DFT results

formula & space group & system & lab value & functional & remark & result \\
\hline
NiCu2 & Fm-3m & - & - & vdW-DF2 & - & elastic constant C$_{11}$ 61.48 GPa; elastic constant C$_{12}$ 51.69 GPa; elastic constant C$_{44}$ -20.85 GPa \\
Al$_2$GaGdO$_6$ & Cm, monoclinic & - & - & r²SCAN & - & CBM effective mass 0.51 mₑ \\
TiZr & Pm$\bar{3}$m, cubic & at 15 GPa & - & LDA & - & density of states N(E) averaged over approximately E$_F$ ± 0.2 eV 1.661 states/eV per atom; mean magnitude of the group velocity on the Fermi surface 3.774 10⁵ m/s \\
Mg5Se2Te3 & C2/m & - & - & PET-OMAD-S (machine-learned potential) & - & incompressibility 54 GPa \\
Ni$_4$GeSi$_3$ & P2$_1$, monoclinic & under biaxial strain of -3% in the (001) plane & - & GFN1-xTB (tight binding) & doubtful: it relaxed to a cell whose proportions differ from the given one's by over 8% & elastic strain energy 7.035 meV atom⁻¹; half-trace of the in-plane stress tensor (compression negative) -2.613 GPa \\
In$_4$AsN$_3$ & Cm, monoclinic & - & - & LDA & - & density of states N(E) averaged over approximately E$_F$ ± 0.2 eV 0.111 states/eV per atom \\
Ga$_3$InSe$_4$ & Cm, monoclinic & under biaxial strain of +0.8% in the (100) plane & - & optB88-vdW & - & direction-averaged hole mass m$_h$ (harmonic mean) 0.160 mₑ \\
germanium oxide (GeO$_2$) & P6$_3$/mmc, hexagonal & - & GeO2 (rutile, P42/mnm): band gap 4.68 eV (10 K, optical absorption) & PBE & - & calculated smallest direct gap 1.803 eV \\
Fe$_8$Mo$_3$Ti & P3m1, trigonal & uniaxially strained by -1.5% along [0001] & - & EAM (force field) & - & elastic strain energy 2.210 meV atom⁻¹; axial stress under uniaxial loading (tensile positive) -3.545 GPa \\
GaAlZr$_{10}$Si$_6$ & P$\bar{3}$1m, trigonal & - & - & PET-MAD-S 1.6 (machine-learned potential) & - & shear modulus (VRH average) 75.74 GPa; isotropic Young's modulus in the Voigt–Reuss–Hill (VRH) scheme 187.6 GPa; elastic constant C$_{11}$ 234.2 GPa; elastic constant C$_{12}$ 73.54 GPa; elastic constant C$_{13}$ 63.51 GPa; elastic constant C$_{33}$ 209.2 GPa \\
TaZr & Cmmm, orthorhombic & - & - & r²SCAN & - & density of states N(E) averaged over approximately E$_F$ ± 0.2 eV 1.598 states/eV per atom; mean magnitude of the group velocity on the Fermi surface 4.255 10⁵ m/s; shear modulus (VRH average) 32.57 GPa; isotropic Young's modulus in the Voigt–Reuss–Hill (VRH) scheme 90.50 GPa; Voigt-Reuss-Hill Poisson ratio ν$_{VRH}$ 0.389; polycrystalline longitudinal sound velocity 3.998 km s⁻¹ \\
WMo & P4/mmm, tetragonal & - & - & PBE & - & lowest zone-center optical phonon frequency (negative if imaginary) 79.80 1/cm \\
PtSnS$_2$Se$_2$ & - & two-dimensional crystal, under an in-plane biaxial strain of +1.6% & - & PBE & - & VBM depth below vacuum 5.64 eV \\
NiCrAs & P$\bar{6}$2m, hexagonal & -3.6% biaxial strain parallel to (0001), zero out-of-plane strain & - & PBE & doubtful & density of states N(E) averaged over approximately E$_F$ ± 0.2 eV 0.583 states/eV per atom; near-E$_F$ spin polarization 45.81 %; elastic strain energy 34.57 meV atom⁻¹ \\
W$_5$GeSi$_9$ & Imm2, orthorhombic & - & - & PET-OMAD-S (machine-learned potential) & - & shear modulus (VRH average) 165.6 GPa; isotropic Young's modulus in the Voigt–Reuss–Hill (VRH) scheme 394.0 GPa; Voigt-Reuss-Hill Poisson ratio ν$_{VRH}$ 0.190; polycrystalline longitudinal sound velocity 6.516 km s⁻¹; polycrystalline shear wave velocity 4.032 km s⁻¹; elastic-constant Debye temperature T$_D$ 555.6 K \\
WMoS2Te2 & Cm & - & - & HSE06@PBE & - & calculated smallest direct gap 1.501 eV \\
Nb3Co3Ge2Si & P-62m & -2% biaxial strain in the (10-10) plane & - & PET-OMat-S (machine-learned potential) & - & elastic strain energy 10.97 meV atom⁻¹; half-trace of the in-plane stress tensor (compression negative) -6.417 GPa \\
zinc-blende SiGe & F$\bar{4}$3m, cubic & - & - & PBEsol & - & polycrystalline longitudinal sound velocity 6.331 km s⁻¹; polycrystalline shear wave velocity 3.822 km s⁻¹; elastic-constant Debye temperature T$_D$ 454.3 K \\
Zn4S3Se & P3m1 & +1% biaxial strain in the (0001) plane & - & PBEsol & - & elastic strain energy 1.626 meV atom⁻¹; half-trace of the in-plane stress tensor (compression negative) 1.455 GPa \\
CaMnNiP₂ & I-4m2, no. 119 & - & - & AM05 & doubtful: it includes the strain energy of another functional's geometry & formation energy per atom -0.87 eV atom⁻¹ \\
AlGaSc$_2$S$_6$ & R3, rhombohedral & uniaxially strained by +2% along [0001] & - & PBEsol & - & elastic strain energy 2.172 meV atom⁻¹; axial stress under uniaxial loading (tensile positive) 1.821 GPa \\
fluorite-type Ga$_2$Au & - & - & - & PBE & - & density of states N(E) averaged over approximately E$_F$ ± 0.2 eV 0.327 states/eV per atom; mean magnitude of the group velocity on the Fermi surface 11.45 10⁵ m/s; shear modulus (VRH average) 13.51 GPa; isotropic Young's modulus in the Voigt–Reuss–Hill (VRH) scheme 37.78 GPa; elastic constant C$_{11}$ 74.09 GPa; elastic constant C$_{12}$ 55.54 GPa \\
PbTiBa$_2$O$_6$ & P4/mmm, tetragonal & - & - & r²SCAN & - & calculated smallest direct gap 0.757 eV \\
Cd$_8$S$_4$Se$_3$Te & Pm, monoclinic & uniaxially strained by +2% along [001] & - & PBE & - & length of lattice vector a 7.424 Å; b lattice parameter 4.312 Å; unit-cell parameter c 14.64 Å; density ρ 5.022 g/cc; average nearest-neighbor distance 2.619 Å; minimum distance from Cd to its nearest neighbors 2.565 Å \\